C28H8F10S4 (P-1): theory against experiment

### Volume
| source | value | notes |
|---|---|---|
| expt. | 11.87 Å³/atom | 153 K, diffraction |
| r2SCAN+rVV10 | 11.38 Å³/atom | calculated |